Simulation summary

K3TaS4 in Pnma, No. 62 was studied in HSE06, where its calculated least direct gap equals 3.73 eV, its calculated band gap with spin-orbit coupling equals 3.71 eV and its calculated least direct gap with spin-orbit coupling equals 3.71 eV.
PmSm4N5 in I4 was studied in r2SCAN (remark: 4f levels left out), where its calculated least direct gap equals 0.36 eV.
KMgMoCl6 in P-31c was studied in HSE06, where its calculated least direct gap equals 4.14 eV.
Within r2SCAN, NaLi2Cu2O4 in C2/m, No. 12 is found to have a calculated least direct gap of 0.28 eV.
Within r2SCAN+rVV10, Gd(C2O4)Cl·3H2O in P2_1/c, No. 14 is found to have a calculated least direct gap of 3.75 eV.
Within HSE06, YAg2AsSe4 in P2/m, No. 10 is found to have a calculated least direct gap of 0.72 eV, a calculated band gap with spin-orbit coupling of 0.31 eV and a calculated least direct gap with spin-orbit coupling of 0.68 eV.
Within HSE06, In2GaAlTe4 in C2, No. 5 is found to have a calculated least direct gap of 0.91 eV, a calculated band gap with spin-orbit coupling of 0.71 eV and a calculated least direct gap with spin-orbit coupling of 0.80 eV.
Within HSE06, Li3PrSb2 in P-3m1, No. 164 (remark: 4f levels left out) is found to have a calculated least direct gap of 1.08 eV.
Within HSE06, Rb2ZnPu3O12 in R-3m, No. 166 is found to have a calculated least direct gap of 2.69 eV.
Within HSE06, BaSi(BO3)2 in R-3, No. 148 is found to have a calculated least direct gap of 6.72 eV and a calculated band gap with spin-orbit coupling of 6.68 eV.
In2ZrF6 in P-3m1, No. 164 was studied in r2SCAN+rVV10, where its calculated least direct gap equals 2.20 eV.
half-Heusler LaPdBi was studied in HSE06, where its calculated least direct gap equals 0.96 eV, its calculated band gap with spin-orbit coupling equals 0.24 eV and its calculated least direct gap with spin-orbit coupling equals 0.76 eV. In experiments on it, the band gap is 0.05 eV (polycrystal, thermal activation of resistivity above room temperature).
Within HSE06, Li7UO6 in R3 is found to have a calculated least direct gap of 4.03 eV.
Tl2CaPaS4 in P2/m was studied in HSE06, where its calculated least direct gap equals 0.96 eV.
Within r2SCAN, Al2TeO6 in P321, No. 150 is found to have a calculated least direct gap of 3.93 eV and a calculated band gap with spin-orbit coupling of 3.90 eV.
BaFeNpO5 in C2/c, No. 15 was studied in r2SCAN+U, where its calculated least direct gap equals 1.15 eV and its calculated band gap with spin-orbit coupling equals 0.65 eV.
Na3GeSe3 in P21/c was studied in r2SCAN+rVV10, where its calculated least direct gap equals 2.44 eV.
CaTcCl6 in C2/m, No. 12 was studied in HSE06, where its calculated least direct gap equals 3.14 eV.
Within HSE06, YMg2Ti3S8 in R-3m, No. 166 is found to have a calculated least direct gap of 1.90 eV.
Within HSE06, KTP-type thallium titanyl phosphate is found to have a calculated least direct gap of 3.94 eV, a calculated band gap with spin-orbit coupling of 3.93 eV and a calculated least direct gap with spin-orbit coupling of 3.93 eV.
Within HSE06, Sr4Tc3O10 in I4/mmm, No. 139 is found to have a calculated least direct gap of 3.04 eV.
Within HSE06, Na3Ba2SrAs2P in Amm2, No. 38 is found to have a calculated least direct gap of 1.62 eV and a calculated band gap with spin-orbit coupling of 1.60 eV.
Within HSE06, CsCuHgF6 in Imma, No. 74 is found to have a calculated least direct gap of 2.73 eV and a calculated band gap with spin-orbit coupling of 2.64 eV.
Within HSE06, FrBrF4 in Immm, No. 71 is found to have a calculated least direct gap of 5.15 eV, a calculated band gap with spin-orbit coupling of 5.11 eV and a calculated least direct gap with spin-orbit coupling of 5.11 eV.
Within r2SCAN+rVV10, NpBr4Cl2 in P-1, No. 2 is found to have a calculated least direct gap of 1.27 eV and a calculated band gap with spin-orbit coupling of 1.16 eV.
FrNaBr2 in P4/nmm, No. 129 was studied in HSE06, where its calculated least direct gap equals 5.15 eV, its calculated band gap with spin-orbit coupling equals 4.94 eV and its calculated least direct gap with spin-orbit coupling equals 4.94 eV.
Ag6Cl5F in C2/m was studied in HSE06, where its calculated least direct gap equals 2.12 eV and its calculated band gap with spin-orbit coupling equals 2.00 eV.
Within HSE06, RbNa2CuO2 in I4mm, No. 107 is found to have a calculated least direct gap of 3.75 eV and a calculated band gap with spin-orbit coupling of 3.24 eV.
RbNa2UBr6 in R3, No. 146 was studied in HSE06, where its calculated least direct gap equals 3.14 eV.
Ca2LuRuO6 in C2/m, No. 12 was studied in HSE06, where its calculated least direct gap equals 2.53 eV.
Within HSE06, KPrF4 in Pnma (remark: 4f levels left out) is found to have a calculated least direct gap of 9.47 eV.
Within r2SCAN, Rb2AuF6 in C2/m, No. 12 is found to have a calculated least direct gap of 1.19 eV and a calculated band gap with spin-orbit coupling of 1.13 eV.